Within DFT (LDA), FeCl2F6 (R-3, #148) (remark: doubtful: the average over energy may be far from the value at the Fermi level itself, and can even change the other way) is found to have a density of states within about 0.2 eV of the Fermi energy of 0.518 states/eV per atom.

Within DFT-PBEsol, Sc2Cu11AuIn2 (I4/mmm, #139) is found to have a volumetric mass density of 8.989 g/cc, a nearest-neighbor distance averaged over all atoms of 2.670 Å, a unit cell dimension a of 5.489 Å, a cell parameter along the c axis of 14.91 Å and a mean distance d_avg of the 12 nearest atoms from the Cu site of 2.705 Å.

Within hybrid DFT (HSE06), Si2CN4 (Aea2) (-4.5% biaxial strain in the (010) plane, other dimensions held) is found to have a nearest-neighbor distance averaged over all atoms of 1.478 Å, a minimum distance from Si to its nearest neighbors of 1.683 Å and a longest Si–X distance (X = first-shell neighbor) of 1.707 Å.

Zr4C2AsSe (P-6m2, #187) was studied in MACE-MPA-0 (machine-learned potential), where its atomic volume equals 17 A^3/atom.

Within DFT (r2SCAN), Ir2Co3PtAl2 (Pmmm, #47) (biaxially strained by -1% in the (001) plane) is found to have a unit cell dimension a of 3.671 Å, a b lattice parameter of 3.673 Å, a cell parameter along the c axis of 7.741 Å, a volumetric mass density of 12.89 g/cc, a nearest-neighbor distance averaged over all atoms of 2.597 Å and a minimum distance from Ir to its nearest neighbors of 2.597 Å.

VPt3Se6Te2 (P3m1, #156) was studied in rev-vdW-DF2, where its spin polarization around the Fermi energy equals 45.56 % and its maximum site-projected spin moment equals 1.675 Bohr magnetons.

K6O2ClBr (Cmmm) was studied in hybrid DFT (HSE06), where its atomic volume equals 28 A^3/atom.

Mg3Cd2Zn3O8 (Cm, #8) (P = 3 GPa) was studied in DFT-PBEsol, where its atomic volume equals 13 A^3/atom.

Within DFT (r2SCAN), Rh8Fe (I4/mmm) (at 4 GPa) is found to have a density of states within about 0.2 eV of the Fermi energy of 1.212 states/eV per atom, a spin polarization around the Fermi energy of 19.87 % and a maximum site-projected spin moment of 3.194 Bohr magnetons.

Ta2Ir5Co (Amm2, #38) was studied in r2SCAN-L, where its computed band-gap energy equals 0.0 eV.

RbLuTe2 (P6_3/mmc, #194) was studied in BEEF-vdW, where its atomic volume equals 38 A^3/atom.

Within PET-MAD-S 1.6 (machine-learned potential), TaRh (Cmmm, #65) (remark: without LO-TO splitting) is found to have a top zone-centre optical mode of 203 cm-1.

Within DFT (r2SCAN), CrGeO4 (P-421m) is found to have a density of states within about 0.4 eV of the Fermi energy of 0.170 states/eV per atom, a spin polarization around the Fermi energy of 99.37 % and a maximum site-projected spin moment of 2.181 Bohr magnetons.

Within PET-OMat-S (machine-learned potential), FeSn5 (I4/mcm) is found to have an incompressibility of 51 GPa.

Y3AlO6 (R3, #146) (P = 6 GPa) was studied in DFT-PBEsol, where its computed direct band gap equals 4.658 eV.

Within DFT (r2SCAN), Zr2MoSi2 (P4/mbm, #127) is found to have a R at 589 nm of 52.62 %, a 589 nm refractive index of 3.700, an extinction coefficient at 589 nm of 3.025, a 193 nm refractive index of 2.336 and an extinction coefficient at 193 nm of 2.169.

KLuTe2 (R-3m, #166) was studied in MACE-MPA-0 (machine-learned potential), where its atomic volume equals 35 A^3/atom.

Sn3As4 (P-43m) (at 2 GPa) was studied in DFT (r2SCAN), where its lowest q = 0 optical phonon frequency ν_opt (minus sign if imaginary) equals 58.76 cm-1.

BaMgAu (P-62m) (+1.5% uniaxial strain along [11-20]) was studied in DFT-PBEsol (remark: doubtful: the cells may differ in a second way, such as a distortion that only some of them made, so their differences needn't come from the stated change), where its density of states within about 0.2 eV of the Fermi energy equals 0.758 states/eV per atom.

CO2 (Cmce, #64) was studied in MVS, where its computed band-gap energy equals 7.9 eV.

Within DFT (LDA), Mn2N (P-31m, #162) (remark: doubtful: it includes the strain energy of another functional's geometry) is found to have a ΔHf of -0.4 eV per atom.

UCoGa5 (P4/mmm, #123) (uniaxial [001] strain of +3%) was studied in hybrid DFT (HSE06) (remark: without LO-TO splitting), where its top zone-centre optical mode equals 261 cm-1.

CaC2-type YC2 (uniaxial [110] strain of -2%) was studied in PET-OMat-S (machine-learned potential), where its atomic volume equals 14 A^3/atom. As measured, unstrained YC2 (I4/mmm) has a volume of 13.95 Å³/atom (diffraction).

Be2SnGeBi4 (I-4, #82) was studied in MACE-MPA-0 (machine-learned potential), where its single-crystal elastic constant C44 equals 14.58 GPa, its VRH Poisson's ratio equals 0.366, its polycrystalline P-wave velocity equals 2.845 km s⁻¹, its transverse elastic wave velocity in the polycrystal equals 1.308 km s⁻¹ and its Debye temperature ΘD from the average sound velocity equals 141.9 K.

Within hybrid DFT (HSE06), Mg4Mn3S6Se (R3m) (on the lattice of Mg4Hg3S6Se) is found to have a net magnetic moment μ of 1.1 μB per atom.

Si2CGe (Pmc2_1, #26) (biaxially strained by -0.5% in the (100) plane) was studied in DFT (r2SCAN), where its computed band-gap energy equals 0.0 eV.

IrPtPd4Au2 (I4/mmm, #139) was studied in hybrid DFT (HSE06) (remark: doubtful: the average over energy may be far from the value at the Fermi level itself, and can even change the other way), where its density of states within about 0.2 eV of the Fermi energy equals 0.560 states/eV per atom.

ZnSnSSe (P6_3mc, #186) was studied in r2SCAN+rVV10, where its harmonic mean of the directional hole effective masses equals 0.576 m₀.

Rb2HgSnSe4 (I-42m) was studied in DFT (LDA), where its computed band-gap energy equals 1.5 eV.

Within B3PW91, La2GeCl2 (R-3m, #166) is found to have a computed direct band gap of 1.411 eV.

Ru4Ni (Immm) was studied in DFT (r2SCAN), where its atomic volume equals 13 A^3/atom.

CoPt3 (P4/nmm) (on the lattice of CoMn3) was studied in HISS (remark: doubtful), where its maximum site-projected spin moment equals 1.853 Bohr magnetons. When unstrained CoPt3 (Cu3Au type, Pm-3m) is measured, the ordered moment is 1.64 μB (for Co, atomically ordered).